Computed values

formula & space group & functional & result & observed \\
\hline
orthorhombic LiCuVO4 & - & r2SCAN+U & lattice constant a 5.647 Å; lattice constant b 5.760 Å; lattice constant c 8.740 Å & a = 5.648, b = 5.786, c = 8.694 Å (single crystal, 1.6 K, single-crystal neutron diffraction, on the paper's own axes) \\
Cu3CdTi4O12 & Im-3 & PBE & volume 10.3 Å³/atom & volume 10.09 Å³/atom (diffraction) \\
NaCl & - & r2SCAN0 & electronic permittivity 2.34 & electronic permittivity 2.2 \\
δ-AlO(OH) & No. 31 & vdW-DF2 & volume 7.7 Å³/atom & volume 7.05 Å³/atom (diffraction) \\